Calculated properties

As measured, NiSi (Pnma) has a highest zone-centre phonon of 398 cm⁻¹ (film, Raman scattering at room temperature). B20 NiSi in P213 was studied in PET-MAD-S 1.6 (machine-learned potential) (remark: without LO-TO splitting), where its highest zone-center phonon frequency equals 384 cm-1.
Within DFT (PBEsol), Nb₂RhSi₂ (niobium rhodium silicide) in P4/mbm, No. 127 (remark: without LO-TO splitting) is found to have a highest zone-center phonon frequency of 471 cm-1.
Nb3Ru in Fm-3m (at 15 GPa) was studied in DFT (PBEsol) (remark: without LO-TO splitting), where its highest zone-center phonon frequency equals 254 cm-1.
VPt2Ni2 in C2/m was studied in DFT (PBEsol) (remark: without LO-TO splitting), where its highest zone-center phonon frequency equals 245 cm-1.